As measured, Al1 Mn1 (τ, P4/mmm) has an ordered moment of 1.94 μB (for Mn). With DFT-LDA, we obtain for Al1 Mn1 (space group Pm-3m) a density of states N(E) averaged over approximately E<sub>F</sub> ± 0.2 eV of 1.116 states/eV per atom, a mean Fermi speed of 2.673 10⁵ m/s, a spin polarisation of the electronic states near the Fermi level of -82.17 % and a max. atomic spin moment m<sub>s</sub> of 1.722 μ_B. With r²SCAN-L, we obtain for A15 Cr<sub>3</sub>Si (under biaxial strain of +2% in the (001) plane) a density of states N(E) averaged over approximately E<sub>F</sub> ± 0.2 eV of 0.718 states/eV per atom, a ΔE vs. the undeformed cell of 14.99 meV atom⁻¹ and a mean in-plane stress (negative in compression) of 10.34 GPa. Calculations on ordered ZrGa<sub>0.75</sub>Al<sub>0.25</sub> (space group Pmm2) with r²SCAN+SOC yield a density of states N(E) averaged over approximately E<sub>F</sub> ± 0.2 eV of 0.587 states/eV per atom. With GGA-PBEsol, we obtain for Ge1 H6 Zn1 (space group R-3) a density of states N(E) averaged over approximately E<sub>F</sub> ± 0.2 eV of 0.122 states/eV per atom. Calculations on Fe4 Pd1 Pt1 (space group F-43m) (uniaxial strain ∥ [001]: +1%) with r²SCAN+rVV10 yield a density of states N(E) averaged over approximately E<sub>F</sub> ± 0.2 eV of 0.481 states/eV per atom, a spin polarisation of the electronic states near the Fermi level of -53.20 %, a max. atomic spin moment m<sub>s</sub> of 2.848 μ_B, a ΔE vs. the undeformed cell of 0.648 meV atom⁻¹ and a σ (uniaxial, tension positive) of 1.642 GPa. Calculations on Ni3 Si4 (space group C2/m) with r²SCAN yield a density of states N(E) averaged over approximately E<sub>F</sub> ± 0.2 eV of 0.314 states/eV per atom. With r²SCAN+SOC, we obtain for Pd1 Pt5 Ti4 (space group P4/mmm) a density of states N(E) averaged over approximately E<sub>F</sub> ± 0.2 eV of 1.049 states/eV per atom. Calculations on TiPt3Cu2 (space group Cmmm) with rev-vdW-DF2 yield a density of states N(E) averaged over approximately E<sub>F</sub> ± 0.2 eV of 0.391 states/eV per atom. With r²SCAN, we obtain for Cr1 Fe1 Pt6 (space group P4/mmm) (under biaxial strain of -0.8% in the (110) plane) a density of states N(E) averaged over approximately E<sub>F</sub> ± 0.2 eV of 0.975 states/eV per atom, a spin polarisation of the electronic states near the Fermi level of 35.60 %, a max. atomic spin moment m<sub>s</sub> of 3.543 μ_B, a ΔE vs. the undeformed cell of 1.685 meV atom⁻¹ and a mean in-plane stress (negative in compression) of -2.495 GPa. With HSE06+D3(BJ), we obtain for C1 S2 (space group P6<sub>3</sub>/mmc) (at a pressure of 1.5 GPa) a density of states N(E) averaged over approximately E<sub>F</sub> ± 0.2 eV of 0.427 states/eV per atom. Calculations on C3 Hf1 Ta2 V1 (space group Cm) with LAK yield a density of states N(E) averaged over approximately E<sub>F</sub> ± 0.2 eV of 0.411 states/eV per atom. With HSE, we obtain for Ni2V2Si3Ge (space group P4mm) a density of states N(E) averaged over approximately E<sub>F</sub> ± 0.2 eV of 0.484 states/eV per atom. Calculations on ZrSeTe (space group C2/m) (+1.6% uniaxial strain along [010]) with vdW-DF-cx yield a density of states N(E) averaged over approximately E<sub>F</sub> ± 0.2 eV of 0.111 states/eV per atom. Calculations on Cr3Al2B2 (space group Cmmm) (+1% biaxial strain in the (001) plane) with r²SCAN (remark: not the ground state) yield a density of states N(E) averaged over approximately E<sub>F</sub> ± 0.2 eV of 0.360 states/eV per atom, a spin polarisation of the electronic states near the Fermi level of -60.24 %, a max. atomic spin moment m<sub>s</sub> of 2.646 μ_B, a ΔE vs. the undeformed cell of 2.627 meV atom⁻¹ and a mean in-plane stress (negative in compression) of 3.986 GPa. Calculations on Ir4 Mn1 Mo3 (space group Cmmm) with GGA-PBEsol yield a density of states N(E) averaged over approximately E<sub>F</sub> ± 0.2 eV of 0.661 states/eV per atom, a spin polarisation of the electronic states near the Fermi level of 9.24 % and a max. atomic spin moment m<sub>s</sub> of 1.843 μ_B. With GGA-PBEsol, we obtain for Al8 Au1 (space group I4/mmm) (under biaxial strain of -1.5% in the (100) plane) a density of states N(E) averaged over approximately E<sub>F</sub> ± 0.2 eV of 0.334 states/eV per atom, a ΔE vs. the undeformed cell of 4.331 meV atom⁻¹ and a mean in-plane stress (negative in compression) of -2.916 GPa. With SG4, we obtain for Al1 Ca2 Ga3 Zn4 (space group C222) a density of states N(E) averaged over approximately E<sub>F</sub> ± 0.2 eV of 0.328 states/eV per atom. With rSCAN, we obtain for Al2 Ti1 (space group Pmmn) a density of states N(E) averaged over approximately E<sub>F</sub> ± 0.2 eV of 0.637 states/eV per atom. Calculations on La1 Mg1 Ni2 Sb2 (space group P-3m1) with HSE yield a density of states N(E) averaged over approximately E<sub>F</sub> ± 0.2 eV of 0.343 states/eV per atom. Calculations on PtPd2Tl (space group P4/mmm) (+0.8% biaxial strain in the (001) plane) with GGA-PBEsol yield a density of states N(E) averaged over approximately E<sub>F</sub> ± 0.2 eV of 0.852 states/eV per atom, a mean Fermi speed of 3.387 10⁵ m/s, a ΔE vs. the undeformed cell of 0.468 meV atom⁻¹ and a mean in-plane stress (negative in compression) of 0.881 GPa. With r²SCAN, we obtain for TaNb3B4 (space group Pm-3m) (+1.6% uniaxial strain along [110]) a density of states N(E) averaged over approximately E<sub>F</sub> ± 0.2 eV of 0.212 states/eV per atom, a ΔE vs. the undeformed cell of 3.449 meV atom⁻¹ and a σ (uniaxial, tension positive) of 5.588 GPa. Calculations on an atomically thin sheet of Mo1 S2 Se2 Ta1 (uniaxial strain ε<sub>xx</sub> = +2%, x ∥ shortest lattice vector) with HSE yield a density of states N(E) averaged over approximately E<sub>F</sub> ± 0.2 eV of 0.242 states/eV per atom, a ΔE vs. the undeformed cell of 3.797 meV atom⁻¹ and a σ<sub>2D</sub> (uniaxial, tensile positive) of 2.212 N/m. Calculations on BaSrRhPb (space group R3m) with LAK yield a density of states N(E) averaged over approximately E<sub>F</sub> ± 0.2 eV of 0.999 states/eV per atom. With HSE, we obtain for TiNb2TaC4 (space group P2/m) a density of states N(E) averaged over approximately E<sub>F</sub> ± 0.2 eV of 0.258 states/eV per atom. With AM05, we obtain for As1 Ba2 Ga1 Pd6 (space group R-3m) (uniaxially strained by -1.5% along [0001], zero transverse strain) (remark: doubtful: the average over energy may be far from the value at the Fermi level itself, and can even change the other way) a density of states N(E) averaged over approximately E<sub>F</sub> ± 0.2 eV of 0.299 states/eV per atom. With r²SCAN, we obtain for K2Cd (space group P6/mmm) (on the lattice of K2Ag) (remark: doubtful) a density of states N(E) averaged over approximately E<sub>F</sub> ± 0.2 eV of 0.771 states/eV per atom and a mean Fermi speed of 4.904 10⁵ m/s. Calculations on Al2 C2 Cr3 Mo1 (space group P3m1) with r²SCAN yield a density of states N(E) averaged over approximately E<sub>F</sub> ± 0.2 eV of 0.673 states/eV per atom. Calculations on Hf1 Mo2 N2 (space group Immm) with vdW-DF3-opt1 yield a density of states N(E) averaged over approximately E<sub>F</sub> ± 0.2 eV of 0.466 states/eV per atom. Calculations on CoCu2In3 (space group P-3m1) with GGA-PBEsol yield a density of states N(E) averaged over approximately E<sub>F</sub> ± 0.2 eV of 0.371 states/eV per atom, a Voigt–Reuss–Hill shear modulus of 33.08 GPa, an isotropic Young's modulus in the Voigt–Reuss–Hill (VRH) scheme of 90.70 GPa, a C<sub>11</sub> of 178.5 GPa, a C<sub>12</sub> of 97.60 GPa and a C<sub>13</sub> of 80.82 GPa. Measurements on Fe3Sn (P63/mmc) find an ordered moment of 2.2 μB (for Fe, saturation magnetisation). Calculations on Fe3Sn (space group P63/mmc) with BLYP yield a density of states N(E) averaged over approximately E<sub>F</sub> ± 0.2 eV of 0.656 states/eV per atom, a spin polarisation of the electronic states near the Fermi level of -11.13 % and a max. atomic spin moment m<sub>s</sub> of 2.178 μ_B. With PBEsol+SOC, we obtain for an atomically thin sheet of Ge1 Se1 Te1 (isotropic in-plane strain of +0.5%) a density of states N(E) averaged over approximately E<sub>F</sub> ± 0.2 eV of 0.594 states/eV per atom. Calculations on Mg1 Te2 (space group R-3m) with r²SCAN yield a density of states N(E) averaged over approximately E<sub>F</sub> ± 0.2 eV of 0.132 states/eV per atom.